First-principles data

When R8 Si (space group R-3, #148) ((0001) in-plane biaxial strain of -2%) is calculated with SCC-DFTB (tight binding), the V/N is 18 A^3/atom. Measurements on unstrained Si (Fd-3m) find a volume of 20.02 Å³/atom (diffraction).
When AlCoSr2O5 (space group Ima2, #46) is calculated with PBE+U, the V/N is 13 A^3/atom.